r2SCAN+rVV10 predicts that CrCu2S4 (space group P-42m) ((001) biaxial strain, ε = -1%) (remark: doubtful) has a lowest zone-center optical phonon frequency (negative if imaginary) of 96.94 cm-1. DFT (PBEsol) predicts that Ag2InGaS4 (space group I-4) has a lowest zone-center optical phonon frequency (negative if imaginary) of 33.64 cm-1, an orientation-averaged phonon thermal conductivity at 300 K of 1.413 W/mK, a lattice contribution to the thermal conductivity normal to the c axis at 300 K of 1.470 W/mK, a phonon thermal conductivity along the c-axis at 300 K of 1.300 W/mK and a lattice thermal conductivity (κ_xx + κ_yy + κ_zz)/3 at 300 K with one isotope per element of 1.418 W/mK. HISS predicts that Mo3CrV4 (space group Fmmm) has a lowest zone-center optical phonon frequency (negative if imaginary) of 177.2 cm-1. r2SCAN meta-GGA predicts that strontium zinc oxide (space group R-3m) (+2% biaxial strain in (10-10), no Poisson relaxation) has a lowest zone-center optical phonon frequency (negative if imaginary) of 113.3 cm-1, a one-third of the trace of the high-frequency dielectric tensor of 3.146 and a long-wavelength index of refraction (isotropic average) of 1.774. GFN1-xTB (tight binding) predicts that Si2GeSn (space group Cm) ([010] axis strained by -1.5%, remaining dimensions unchanged) has a lowest zone-center optical phonon frequency (negative if imaginary) of -27.45 cm-1. DFT (PBEsol) gives Zn2NbTi (space group P4/mmm) a lowest zone-center optical phonon frequency (negative if imaginary) of 151.8 cm-1. SevenNet-0 (machine-learned potential) predicts that SrSbAsO6 (space group P312) has a lowest zone-center optical phonon frequency (negative if imaginary) of 117.5 cm-1. HSE06+D3(BJ) predicts that PNO2F6 (space group C2/m) has a lowest zone-center optical phonon frequency (negative if imaginary) of 34.52 cm-1. DFT (PBEsol) predicts that α-AuTi has a lowest zone-center optical phonon frequency (negative if imaginary) of 105.1 cm-1. r2SCAN+D3(BJ) predicts that 3R-tungsten disulfide has a lowest zone-center optical phonon frequency (negative if imaginary) of 299.8 cm-1, an orientation-averaged phonon thermal conductivity at 300 K of 131.8 W/mK, a lattice contribution to the thermal conductivity normal to the c axis at 300 K of 196.1 W/mK, a phonon thermal conductivity along the c-axis at 300 K of 3.424 W/mK and a lattice thermal conductivity (κ_xx + κ_yy + κ_zz)/3 at 300 K with one isotope per element of 182.4 W/mK. When WS2 (P63/mmc) is measured, the thermal conductivity is 53 W/(m K) (bilayer), the thermal conductivity is 124 W/(m K) (in the basal plane, 295 K) and the thermal conductivity is 2.9 W/(m K) (along c, 295 K, frequency-domain thermoreflectance). HSE06 hybrid DFT predicts that Ga3AlAs4 (space group P3m1) has a lowest zone-center optical phonon frequency (negative if imaginary) of 52.31 cm-1. SevenNet-l3i5 (machine-learned potential) predicts that ScFe2MoN (space group P4/mmm) (remark: not the ground state) has a lowest zone-center optical phonon frequency (negative if imaginary) of -224.0 cm-1. r2SCAN meta-GGA predicts that IrSbP (space group P2_1/c) has a lowest zone-center optical phonon frequency (negative if imaginary) of 101.4 cm-1. revPBE0 predicts that Al6InP6As (space group R3m) has a lowest zone-center optical phonon frequency (negative if imaginary) of 44.56 cm-1. DFT (PBEsol) gives CuTi2B2 (space group Cmmm) a lowest zone-center optical phonon frequency (negative if imaginary) of 191.9 cm-1. r2SCAN meta-GGA predicts that GaCoFeCr (space group F-43m) (lattice fixed to that of CrFeCoSi) (remark: doubtful: the cells may be in different spin or electronic states, so their differences needn't come from the stated change) has a lowest zone-center optical phonon frequency (negative if imaginary) of 241.2 cm-1. r2SCAN+D3(BJ)-ATM predicts that Cu2Sc2Ba3O5S2 (space group I4/mmm) (under uniaxial strain of -0.75% in the [001] direction) has a lowest zone-center optical phonon frequency (negative if imaginary) of 45.78 cm-1, a one-third of the trace of the high-frequency dielectric tensor of 5.376, a long-wavelength index of refraction (isotropic average) of 2.319 and a linear birefringence (e-ray index minus o-ray index) of -0.113. PET-OMAD-S (machine-learned potential) predicts that Sc2S3 (space group Immm) has a lowest zone-center optical phonon frequency (negative if imaginary) of 117.8 cm-1. r2SCAN meta-GGA gives InCr2B (space group P6_3/mmc) (lattice fixed to that of Cr2AlB) a lowest zone-center optical phonon frequency (negative if imaginary) of 91.25 cm-1. SevenNet-0 (machine-learned potential) gives RhV (space group Cmmm) (+4.5% biaxial strain in (100), no Poisson relaxation) a lowest zone-center optical phonon frequency (negative if imaginary) of 69.19 cm-1. PET-OMAD-S (machine-learned potential) gives Si3Ge7 (space group R3m) a lowest zone-center optical phonon frequency (negative if imaginary) of 46.18 cm-1. HSE06 hybrid DFT gives WMnNiAl (space group F-43m) (+1.5% shear strain between [001] and [110]) a lowest zone-center optical phonon frequency (negative if imaginary) of 162.7 cm-1. AM05 gives FeW3 (space group Fm-3m) (remark: not the ground state) a lowest zone-center optical phonon frequency (negative if imaginary) of 156.7 cm-1. r2SCAN meta-GGA gives Cd2SeTe (space group Pmn2_1) a lowest zone-center optical phonon frequency (negative if imaginary) of 33.28 cm-1, an orientation-averaged phonon thermal conductivity at 300 K of 4.521 W/mK and a lattice thermal conductivity (κ_xx + κ_yy + κ_zz)/3 at 300 K with one isotope per element of 4.566 W/mK. DFT (PBEsol) gives ScAlCO (space group P63mc) (-0.8% uniaxial strain along [1-100]) a lowest zone-center optical phonon frequency (negative if imaginary) of 121.1 cm-1, an orientation-averaged phonon thermal conductivity at 300 K of 26.35 W/mK, a lattice contribution to the thermal conductivity normal to the c axis at 300 K of 28.32 W/mK, a phonon thermal conductivity along the c-axis at 300 K of 22.41 W/mK and a lattice thermal conductivity (κ_xx + κ_yy + κ_zz)/3 at 300 K with one isotope per element of 26.36 W/mK. MACE-MPA-0 (machine-learned potential) gives CrV4 (space group R-3m) (+0.75% shear, axes [11-20] and [0001]) a lowest zone-center optical phonon frequency (negative if imaginary) of 213.2 cm-1. MACE-MPA-0 (machine-learned potential) predicts that CaMgAsBr (space group P4/nmm) has a lowest zone-center optical phonon frequency (negative if imaginary) of -48.40 cm-1. HSE06 hybrid DFT predicts that Sc3As2S (space group P-3m1) (+2.4% biaxial strain in the (0001) plane) has a lowest zone-center optical phonon frequency (negative if imaginary) of 113.4 cm-1. DFT (PBEsol) gives BiTeO (space group I4/mmm) a lowest zone-center optical phonon frequency (negative if imaginary) of 45.68 cm-1. DFT (PBEsol) gives cubic cesium sodium iron chloride (+1.5% shear, axes [001] and [110]) a lowest zone-center optical phonon frequency (negative if imaginary) of 44.03 cm-1. DFT-LDA predicts that InPd3 (space group Pm-3m) has a lowest zone-center optical phonon frequency (negative if imaginary) of 128.3 cm-1. r2SCAN meta-GGA predicts that PtNi2Al3 (space group P4/mmm) has a lowest zone-center optical phonon frequency (negative if imaginary) of 95.74 cm-1.